C4H6N4O3S2 in P-1, triclinic / rVV10 / conduction-band effective mass 2.69 m_0
In3Al2B3P8 in P222, orthorhombic, biaxial ε_∥ = +2%, (010) plane / r2SCAN / conduction-band effective mass 0.30 m_0
GdVO4 in I4_1/amd, tetragonal, biaxial ε_∥ = -0.75%, (100) plane / PBEsol / conduction-band effective mass 1.02 m_0
Cd3GeS3Te in Amm2 / PBEsol / conduction-band effective mass 0.40 m_0
CdInBr3 in Pnma, orthorhombic / PBEsol (remark: doubtful) / conduction-band effective mass 0.71 m_0
Ca3Sc2O6 in I4/mmm, tetragonal / PBEsol / conduction-band effective mass 1.49 m_0
CdMg3O4 in Pmm2, orthorhombic / mBJ / conduction-band effective mass 0.45 m_0
Pb3SeO6 in R-3, rhombohedral, at the lattice parameters of Ba3SeO6 / r2SCAN+rVV10 / conduction-band effective mass 0.47 m_0
LaYSi2O7 in C2/m, monoclinic, C2 configuration, 67% heteroatomic pairs / r2SCAN / conduction-band effective mass 0.61 m_0
CsAu in Pm-3m, cubic, at 4 GPa / rev-vdW-DF2 / conduction-band effective mass 0.21 m_0
MgCdZnHgS4 in Pmm2, orthorhombic / AM05 / conduction-band effective mass 0.15 m_0
2H-ZnSe, uniaxial strain ∥ [1-100]: -1.5% / optB88-vdW / conduction-band effective mass 0.09 m_0; vs experimental value: unstrained ZnSe (F-43m): electron mass 0.13 m_e
C28H14O6 in P2_1/c, monoclinic, at 2 GPa / r2SCAN / conduction-band effective mass 2.06 m_0
Cs4KCuO2S in P4/mmm, tetragonal / PBEsol / conduction-band effective mass 0.50 m_0
CoRh3Sb4S4 in R3, rhombohedral, at the lattice parameters of CoRh3As4S4 / TASK / conduction-band effective mass 2.58 m_0
Hf2CN4 in P-3m1, +2% biaxial strain in the (0001) plane / LDA / conduction-band effective mass 1.12 m_0